formula & symmetry & case & method & theoretical minimum direct band gap [eV] & measured \\
\hline
wurtzite ZnO & P63mc & on the r2SCAN structure & r²SCANh & 2.14 & band gap = 3.2 eV (bulk) \\
rhombohedral BiAgP2Se6 & R-3, rhombohedral & - & r²SCAN0 & 3.13 & smallest direct gap = 1.67 eV (20 K, micro-thermoreflectance) \\
monazite LaPO4 & - & r²SCAN-relaxed geometry & r²SCAN0 & 8.80 & band gap = 8.7 eV \\
half-Heusler TiCoSb & F-43m & - & r²SCAN, corrected for spin-orbit coupling & 1.91 & - \\
NaCl-type KI & - & using the r2SCAN-rVV10 relaxed structure & G0W0 from HSE06 & 6.76 & band gap = 6.0 eV (rocksalt) \\
monoclinic Cr5TlSe8 & C2/m, monoclinic & - & PBE0 & 1.69 & - \\
cubic K2Te & Fm-3m, cubic & using the r2SCAN-rVV10 relaxed structure & LC-ωPBE & 7.50 & - \\
pyrite-type PtAs2 & - & - & PBE+D3 & 0.98 & - \\